1. KLaTi₂O₆ [Amm2]: DFT-r2SCAN ΔEf -3.35 eV atom⁻¹
2. InSBr [Pmmn]: r²SCAN+rVV10 maximum eigenvalue of the hole effective-mass tensor 44.55 m_e, separation ΔE between the top valence band and the next lower band at the hole band edge 0.42 eV, smallest splitting between the lowest and next conduction bands near the conduction band minimum 0.00 eV, minimum energy spacing between the highest and second-highest valence bands near the band edge 0.35 eV, average in-plane electron effective mass 0.44 m_e
3. vanadia [C2/c]: r²SCAN+rVV10 calculated Eg^dir 1.67 eV [expt.: V2O5 (Pmmn): smallest direct gap 2.3 eV (powder, diffuse reflectance)]
4. KLiS [P4/nmm]: derived from HSE06 and from r²SCAN's bands fitted to HSE06's (with spin-orbit coupling) calculated SOC-corrected band gap 4.12 eV